DFT results

Compound  Symmetry  Case  Theory  Remark  Result  measured
orthorhombic terbium manganite  -  -  revTPSS  4f moments left out  site-resolved spin magnetic moment of Mn 3.06 μB  ordered moment = 3.95 μB (for Mn, the largest moment in an elliptical cycloid, at 12 K, by neutron diffraction, on a powder)
half-Heusler SnIrMn  -  -  HSEsol  -  site-resolved spin magnetic moment of Mn 4.14 μB  -
BaMnF4  Cmc21  -  SCAN  -  site-resolved spin magnetic moment of Mn 4.16 μB  ordered moment = 4.8 μB (for Mn, neutron diffraction)
MnGeP2  I-42d  -  r2SCAN+D3  D3 may have made this false  site-resolved spin magnetic moment of Mn 3.86 μB  -
CsMnBr3 (cesium manganese bromide)  P63/mmc  -  DFT (PBEsol)  -  site-resolved spin magnetic moment of Mn 4.29 μB  ordered moment = 3.5 μB (CsNiCl3 type, for Mn, 4.5 K)
FeSi-type manganese monosilicide  -  -  r2SCANh  -  site-resolved spin magnetic moment of Mn 2.60 μB  ordered moment = 0.4 μB (B20, for Mn, approximate, helical ordered state)
MnPb2O4  P-421c  -  RPBE  -  site-resolved spin magnetic moment of Mn 2.43 μB  -
PdMn  Pm-3m  -  RPBE  -  site-resolved spin magnetic moment of Mn 3.91 μB  PdMn (P4/mmm): ordered moment = 4.4 μB (for Mn, neutron diffraction)
cubic thallium manganese chloride  -  -  revPBE  -  site-resolved spin magnetic moment of Mn 4.35 μB  TlMnCl3 (phase not stated): ordered moment = 4.7 μB (for Mn, 4.2 K, neutron diffraction)
Mo3Mn2O8  P63mc  -  rVV10  -  site-resolved spin magnetic moment of Mn 3.85 μB; site-resolved spin magnetic moment of Mo 0.02 μB  ordered moment = 4.2 μB (for Mn, 2 K, neutron powder diffraction)
MnPSe3  R-3  -  BLYP  it relaxed far from the starting structure  site-resolved spin magnetic moment of Mn 4.26 μB  ordered moment = 4.74 μB (for Mn, 4.2 K, neutron powder diffraction)
MnPS3 (manganese phosphorus trisulfide)  C2/m  based on the r²SCAN-rVV10 crystal structure  PBEsol with its own U and V  -  site-resolved spin magnetic moment of Mn 4.47 μB  ordered moment = 4.43 μB (monoclinic layered, antiferromagnetic, for Mn, neutron powder diffraction)
Mn2SrAs2  P-3m1  -  vdW-DF3-opt2  -  site-resolved spin magnetic moment of Mn 3.42 μB  ordered moment = 3.6 μB (trigonal CaAl2Si2-type, for Mn, neutron diffraction)
pyrite-type manganese ditelluride  -  -  MS2  -  site-resolved spin magnetic moment of Mn 4.20 μB  ordered moment = 4.28 μB (for Mn, 4 K, neutron diffraction)
rhodochrosite (MnCO3)  R-3c  -  vdW-DF-cx  -  site-resolved spin magnetic moment of Mn 4.15 μB  ordered moment = 5 μB (calcite, for Mn)
pyrite-type manganese disulfide  -  -  DFT (PBE)  -  site-resolved spin magnetic moment of Mn 3.93 μB  ordered moment = 5 μB (for Mn, 4.2 K)
BiMnO3 (bismuth manganite)  C2/c  -  AM05  -  site-resolved spin magnetic moment of Mn 3.32 μB  BiMnO3 (monoclinic perovskite, C2): ordered moment = 3.2 μB (for Mn, 20 K, neutron powder diffraction)